| compound | symmetry | case | method | remark | result | experimental value |
|---|---|---|---|---|---|---|
| Ca₂PbBr₆ | P-3m1 | - | DFT (PBE) | - | calculated smallest direct gap 3.403 eV | - |
| Sc₂GaY₂N₅ | I4/mmm | - | DFT (PBEsol) | - | volume 12 Å³/atom | - |
| YScAlN3 | Amm2 | - | DFT (r2SCAN) | - | lattice constant a 4.522 Å; lattice constant b 4.564 Å; lattice constant c 14.02 Å; density 4.658 g/cm³; mean distance to the nearest neighbour 2.126 Å; shortest distance from Al to its first shell of neighbours 1.901 Å | - |
| elemental silicon | C2/m | uniaxial [100] strain of +2.4% | PBE0@PBE | - | calculated band gap 1.5 eV | unstrained Si (Fd-3m): band gap 1.11 eV (300 K) |
| copper monoxide | P4₂/mmc | under biaxial strain of +1.5% in the (001) plane | DFT (PBE) | - | volume 11 Å³/atom | unstrained CuO (C2/c): volume 10.13 Å³/atom (diffraction) |
| In₃Ga₂Al₃P₈ | Cm | under biaxial strain of +1.5% in the (001) plane | DFT (LDA) | doubtful: the result may owe much to the strain of another method's geometry | calculated smallest direct gap 1.193 eV | - |
| BaAlGaO3H2 | P-62c | - | SevenNet-0 (machine-learned potential) | - | lowest optical phonon at the zone centre (negative if imaginary) -301.2 cm⁻¹ | - |
| TiCr₃O₆ | R3 | - | MACE-MPA-0 (machine-learned potential) | without LO-TO splitting | highest zone-center phonon 562 cm-1 | - |
| lanthanum cobaltate | Imma | - | DFT (PBEsol) | - | magnetic moment 0.3 μB/atom | LaCoO3 (phase not stated): saturation moment per atom 0.14 μB (epitaxial film under tensile strain) |
| aluminium antimonide | - | under biaxial strain of -1.5% in the (001) plane | GW (G0W0@LDA) | - | calculated smallest direct gap 2.271 eV | unstrained AlSb (F-43m): smallest direct gap 2.2 eV (Gamma-point gap) |
| wurtzite indium monoarsenide | P6₃mc | +2% strain along the [1-100] axis, no transverse cell relaxation | DFT (PBE) | - | mean distance to the nearest neighbour 2.695 Å; shortest distance from As to its first shell of neighbours 2.695 Å; longest distance from As to its first shell of neighbours 2.706 Å | - |
| Pb₂RuNbO₆ | P4/mmm | at a pressure of 1.5 GPa | DFT (PBEsol) | - | volume 13 Å³/atom | - |